With MACE-MPA-0 (machine-learned potential), we obtain for C15 MgZn2 (Fd-3m) a lowest ω_opt(Γ) (< 0 if imaginary) of 60.23 cm⁻¹.

With GGA-PBEsol, we obtain for epsilon-Cu3Sn (#59) (+3.6% biaxial strain in the (001) plane) (remark: doubtful) an E_strain of 14.78 meV/atom.

With r2SCAN meta-GGA, we obtain for a sheet of ordered W0.25Mo0.75S2 (+3% uniaxial strain along a shortest lattice vector) an in-plane lateral strain of -0.776 %.

Calculations on EuTiO3 (ETO) (#140) (-1.2% biaxial strain in the (001) plane) with DFT-LDA (remark: doubtful) yield a density of states within about 0.2 eV of the Fermi energy of 0.742 states/eV per atom and a spin polarisation in the vicinity of the Fermi level of 70.96 %.

With GGA-PBE, we obtain for Sm6Co6As17 (#217) a volume per atom of 19.9 A^3/atom.

With DFT-LDA, we obtain for HfSTe (#186) a heat of formation of -1.10 eV atom⁻¹.

In the lab, Mg3P2 (Pn-3m) shows a volume of 20.75 Å³/atom (diffraction). Calculations on Mg3P2 (P-3m1) with PET-OMat-S (machine-learned potential) yield a volume per atom of 19.6 A^3/atom.

In the lab, MnPd (CuAuI type, P4/mmm) shows an ordered moment of 4.4 μB (for Mn, 298 K, neutron diffraction). With GGA-PBEsol, we obtain for MnPd (#166) (remark: not the ground state) a density of states within about 0.2 eV of the Fermi energy of 0.740 states/eV per atom, a Fermi velocity averaged over the Fermi surface of 4.620 10⁵ m/s, a spin polarisation in the vicinity of the Fermi level of -45.99 % and a maximum site-projected spin moment of 3.659 Bohr magnetons.

When InGaO3 (P63/mmc) at ambient pressure is measured, the volume is 11.42 Å³/atom (diffraction). With PET-MAD-S 1.6 (machine-learned potential), we obtain for InGaO3 (#140) (at 9 GPa) a volume per atom of 10.3 A^3/atom.

With GGA-PBE, we obtain for Cs2ZrWCl6 (#164) a volume per atom of 29.3 A^3/atom.

With r2SCAN meta-GGA, we obtain for Sc3Ti2N3O4 (#119) a volume per atom of 11.4 A^3/atom.

Calculations on HfGeSi4N8 (#160) (-3% biaxial strain in the (10-10) plane, other dimensions held) with r2SCAN meta-GGA yield a conduction-band effective mass of 0.40 mₑ.

Experimentally, CaF2 (Fm-3m) has a highest zone-centre phonon of 320 cm⁻¹ (fluorite, Raman spectroscopy). With revPBE, we obtain for cubic calcium fluoride (remark: without LO-TO splitting) a top zone-centre optical mode of 293 cm⁻¹.

With HSE06@PBE, we obtain for Sb2O2Te (#160) a computed E_g (direct) of 1.161 eV.

Calculations on ZnSn2GeO4 (#8) with r2SCAN+rVV10 (remark: doubtful: it includes the strain energy of another functional's geometry) yield a heat of formation of -1.24 eV atom⁻¹.

With PBE+D3(BJ), we obtain for 1T-tantalum diselenide (#164) (-0.75% biaxial strain in the (0001) plane) a density of states within about 0.2 eV of the Fermi energy of 0.467 states/eV per atom, a Fermi velocity averaged over the Fermi surface of 5.971 10⁵ m/s, an E_strain of 1.472 meV/atom and an average in-plane stress (σ_xx + σ_yy)/2 (tensile > 0) of -1.247 GPa.

With GGA-PBEsol, we obtain for Na4SnO3 (#9) (-1.6% biaxial strain in the (100) plane) a conduction-band effective mass of 1.42 mₑ.

With GGA-PBEsol, we obtain for Nb3WMo3 (#160) a heat of formation of 0.31 eV atom⁻¹.

Calculations on InAl2N3 (#36) with GGA-PBE (remark: without LO-TO splitting) yield a top zone-centre optical mode of 697 cm⁻¹.

With rVV10, we obtain for SnGeSe2 (Pmc21) (-3% uniaxial strain along [100]) a volume per atom of 26.8 A^3/atom.

Calculations on MgZn2Se3 (Immm) with GGA-PBE yield a computed energy gap of 0.00 eV.

With GGA-PBEsol, we obtain for Sn3PtS7Se (R3m) (+0.5% uniaxial strain along [0001]) a computed E_g (direct) of 0.734 eV.

With GGA-PBE, we obtain for ordered W0.5Mo0.5Ru3 (#187) (-4.5% biaxial strain in the (11-20) plane, other dimensions held) a density of states within about 0.2 eV of the Fermi energy of 0.915 states/eV per atom, an E_strain of 150.3 meV/atom and an average in-plane stress (σ_xx + σ_yy)/2 (tensile > 0) of -41.76 GPa.

Calculations on MnFeCoSn (#216) with r2SCAN meta-GGA yield a density of states within about 0.2 eV of the Fermi energy of 1.039 states/eV per atom, a Fermi velocity averaged over the Fermi surface of 2.649 10⁵ m/s, a spin polarisation in the vicinity of the Fermi level of -51.60 % and a maximum site-projected spin moment of 3.138 Bohr magnetons.

Calculations on fluorite-type CoSi2 (Fm-3m) with GGA-PBE yield a lowest ω_opt(Γ) (< 0 if imaginary) of 325.6 cm⁻¹.

Calculations on GaAlNP (Pmm2) with GGA-PBEsol (remark: doubtful: it includes the strain energy of another functional's geometry) yield a heat of formation of -0.59 eV atom⁻¹.

Calculations on ordered Si0.5Ge0.5 (#164) with GGA-PBEsol yield a volume per atom of 21.7 A^3/atom.

With PBE+U, we obtain for Li5Sn2Ni5O12 (C2) a computed gap between occupied and unoccupied bands at the sampled k-points (may overestimate the band gap, reported as 0 below 0.1 eV) of 0.16 eV.

With mBJ, we obtain for Sc2CH2 (#119) a computed E_g (direct) of 1.989 eV.

In the lab, unstrained NaH2N (Fddd) shows a volume of 11.79 Å³/atom (diffraction). With PBEsol+D3(BJ), we obtain for orthorhombic NaH2N (+1.5% uniaxial strain along [001]) a volume per atom of 10.1 A^3/atom.

In the lab, unstrained LiC (Immm) shows a volume of 11.99 Å³/atom (diffraction). With MACE-MPA-0 (machine-learned potential), we obtain for LiC (#71) (+3% biaxial strain in the (001) plane) a volume per atom of 12.1 A^3/atom.

Calculations on BiSe (bismuth monoselenide) (#225) (at 2 GPa) with rSCAN yield a density of states within about 0.2 eV of the Fermi energy of 0.729 states/eV per atom and a Fermi velocity averaged over the Fermi surface of 10.28 10⁵ m/s.